First-principles data

With r2SCAN+D3(BJ), we obtain for the (0 0 1) face of Rh$_6$Ti$_5$V (Immm) (6.0 Å thick layer) a work function of 4.4 eV.
Calculations on ordered Cd$_{0.5}$Hg$_{0.5}$Te (I-42d) with HSE06 yield a calculated bandgap energy of 0.7 eV.
With LAK, we obtain for MgP$_2$Zn$_2$ (P-3m1) a m$_e$* of 0.24 m0.
With r2SCAN, we obtain for the (0 1 0) face of Cs$_2$Se$_4$Sn$_2$Sr (C2/m) (4.2 Å thick layer) (remark: doubtful: the cells may differ in a second way, such as a distortion that only some of them made, so their differences needn't come from the stated change) a γ$_{surf}$ of 0.2 J m-2.
With r2SCAN, we obtain for a neutral missing Zn atom (site 5 of 5) in PtSr$_2$Zn$_7$ (P-4m2) (supercell of 30 atoms) a mean outward NN displacement Δr around the defect of -0.134 Å and a maximum atomic displacement in the host lattice of 0.546 Å.
Calculations on the (100) surface of CoAg3Cu2 (C2/m) (4.1 Å film) with PBEsol yield a density of states within about 0.2 eV of the Fermi energy of 0.844 states/eV per atom, a spin polarisation of the electronic states near the Fermi level of -60.84 % and a maximum local spin moment of 1.720 μB.
Calculations on Al$_2$InSe$_3$ (C2/m) with r2SCAN+D3(BJ) yield a directional harmonic mean hole mass ⟨1/m$_h$*⟩⁻¹ of 1.148 m0.
Calculations on tau-manganese aluminum with r2SCAN yield a density of states within about 0.4 eV of the Fermi energy of 0.522 states/eV per atom, a spin polarisation of the electronic states near the Fermi level of -40.68 % and a maximum local spin moment of 2.791 μB. As measured, MnAl (τ, P4/mmm) has an ordered moment of 1.94 μB (for Mn).
With HSE06, we obtain for La incorporated on the Sc sublattice in thortveitite-type scandium disilicate (1/6 substitution) an a-axis lattice constant of 6.629 Å, a unit-cell parameter b of 8.626 Å, a unit-cell edge length c of 4.671 Å, an average distance from the dopant site to its 6 nearest neighbors of 2.448 Å and a change in average atomic volume of 2.928 %.
Calculations on Ga$_6$InP$_3$Sb$_4$ (Cm) with HISS yield a calculated E$_{LUMO}$ − E$_{HOMO}$ of 0.129 eV.
With HSE06, we obtain for the (0001) face of MnPt$_3$Sb$_8$ (R-3) (11.1 Å thick layer) (remark: not the ground state) a density of states within about 0.2 eV of the Fermi energy of 0.332 states/eV per atom, a spin polarisation of the electronic states near the Fermi level of 10.46 % and a maximum local spin moment of 3.886 μB.
Calculations on NaNiO2 (P21/c) with HSE06 yield an average volume per atom of 10 Å3/atom. Experiment gives NaNiO2 (C2/m) a volume of 9.98 Å³/atom (diffraction).
Calculations on Co substituting for Ni in ScNi2B (P3212) (1 in 18) with r2SCAN+rVV10 yield a substitutional energy of 0.4 eV.
Calculations on LiZr2N3 (P-3m1) with r2SCAN yield an average volume per atom of 12 Å3/atom.
Calculations on Ge2SSe3 (P-1) with LDA yield a density of states within about 0.4 eV of the Fermi energy of 0.426 states/eV per atom.
With HISS, we obtain for a neutral N interstitial in GaN$_8$Sc$_5$Y$_2$ (C222) (supercell of 32 atoms) (remark: doubtful) a calculated largest energy gap near the Fermi level of 1.632 eV.
With HSE06, we obtain for Nb substituting for Ti in ε-Ti2N (P42/mnm) (1 in 16) a substitutional energy of 0.6 eV.
With r2SCAN, we obtain for Mg incorporated on the Sc sublattice in Cl$_5$Cs$_2$Sc (P4/mmm) (1/4 substitution) an a-axis lattice constant of 7.425 Å, a unit-cell edge length c of 5.071 Å, an average distance from the dopant site to its 6 nearest neighbors of 2.481 Å and a change in average atomic volume of -1.455 %.
Calculations on Cl$_2$SSr$_2$ (C2/m) with HSE06+D3(BJ) yield an elastic tensor component C$_{44}$ of 11.18 GPa and a ν (Hill average) of 0.275.
With r2SCAN, we obtain for a neutral missing In atom in InN$_4$ScY$_2$ (Cmmm) (supercell of 32 atoms) a mean outward NN displacement Δr around the defect of 0.188 Å and a maximum atomic displacement in the host lattice of 0.190 Å.
With r2SCAN, we obtain for a neutral missing Ba atom (site 1 of 2) in Ba$_3$Fe$_2$O$_9$Sn (P4/mmm) (supercell of 30 atoms) a density of states within about 0.4 eV of the Fermi energy of 0.287 states/eV per atom and a maximum local spin moment of 3.029 μB.
With r2SCAN+rVV10, we obtain for LaO$_2$TeY (I4mm) a directional harmonic mean hole mass ⟨1/m$_h$*⟩⁻¹ of 0.489 m0.
With r2SCAN, we obtain for Pd5Au (C2/m) a density of states within about 0.2 eV of the Fermi energy of 1.713 states/eV per atom.
Calculations on Ni incorporated on the Cu sublattice in B$_2$CuRh$_5$Sc$_2$ (P4/mbm) (1/4 substitution) with r2SCAN yield an a-axis lattice constant of 9.221 Å, a unit-cell edge length c of 3.041 Å, an average distance from the dopant site to its 8 nearest neighbors of 2.551 Å and a change in average atomic volume of -0.118 %.
Calculations on Ba2MgAsSb (Cmc21) with r2SCAN yield a m$_e$* of 0.39 m0.
Calculations on a neutral La interstitial in La2Y3ScTe6 (P-1) (36-atom cell) with r2SCAN yield a maximum atomic displacement in the host lattice of 2.456 Å.
Calculations on the (0 1 0) face of CdLiRbS$_2$ (C2/m) (8.4 Å thick layer) with HISS yield a calculated bandgap energy of 3.2 eV.
With HSE06, we obtain for Hf substituting for Nb (next to 1 C and 4 N) in AlNbCN (P3m1) (1 in 12) a substitutional energy of -0.9 eV.
With PBEsol, we obtain for the (11-20) surface of InSnBi (P3m1) (8.5 Å film) a work function of 4.1 eV.
Calculations on Bi$_2$Ge$_2$Se$_5$ (Cm) with r2SCAN yield an average volume per atom of 28 Å3/atom.
Calculations on the (1 1 0) face of PtRu (P4/nmm) (5.7 Å thick layer) with HSEsol (remark: doubtful: it includes the strain energy of another functional's geometry) yield a γ$_{surf}$ of 3.1 J m-2.
Calculations on the (11-20) face of CdSe$_2$TeZn$_2$ (P3m1) (4.2 Å thick layer) with r2SCAN yield an E$_{vac}$ − E$_{VBM}$ of 5.9 eV.